In the lab, ZrO2 (P21/c) shows a volume of 11.74 Å³/atom (diffraction). According to SevenNet-0 (machine-learned potential), monoclinic zirconium oxide has a V/N of 12.2 A^3/atom.

According to DFT-PBEsol, a neutral interstitial lithium atom in α-PbO2-type magnesium dihydride (24-atom cell, H-rich) (remark: doubtful: it includes the strain energy of another functional's geometry) has an E_f of 1.26 eV.

At the DFT (r2SCAN) level, MgCdZn3Se5(100) surface (#44) (8.2 Å film) shows a CBM depth below vacuum of 3.74 eV.

At the HSE06@PBE level, CdZn2S2Se(100) surface (#44) (5.9 Å film) shows a CBM depth below vacuum of 3.54 eV.

According to DFT-PBE, ScAlN2 (#12) has an a of 10.12 angstrom, a cell parameter along the b axis of 3.048 angstrom, a cell parameter along the c axis of 5.317 angstrom, a crystal density of 4.106 g/cc, an average nearest-neighbor distance of 2.107 angstrom and a β angle of the conventional unit cell of 99.47 deg.

According to DFT-PBE, wurtzite magnesium telluride(11-20) surface (4.6 Å film) has an average nearest-neighbor distance of 2.747 angstrom, a film thickness measured between the outermost atomic centers of 2.725 angstrom and a shortest interatomic distance d_min of 2.747 angstrom.

According to DFT-PBE, ReRu (#164) has an a of 2.749 angstrom, a cell parameter along the c axis of 8.777 angstrom, a crystal density of 16.61 g/cc, an average nearest-neighbor distance of 2.669 angstrom and a shortest interatomic distance d_min of 2.669 angstrom.

At the optB86b-vdW level, a neutral phosphorus vacancy in B3N2P (#156) (24-atom cell) shows a near-Fermi-level density of states (DOS, window half-width ≈ 0.4 eV) of 0.137 states/eV per atom.